formula & symmetry & system & method & cell volume per atom [Å³ per atom] & experimental value \\
\hline
BaGeO₂S & P4/mmm, no. 123 & - & MACE-MPA-0 (machine-learned potential) & 16.9 & - \\
Ba2ZrTiO6 & P4/mmm & +2% uniaxial strain along [001] & rigid-ion Morse (force field) & 14.0 & - \\
rhombohedral YOF & R-3m & - & DFT-PBEsol & 12.9 & volume 13.10 Å³/atom (diffraction) \\
HfNbO₈Zr₂ & P4̄m2, no. 115 & (110) plane strained biaxially by -3% & PET-OMat-S (machine-learned potential) & 10.8 & - \\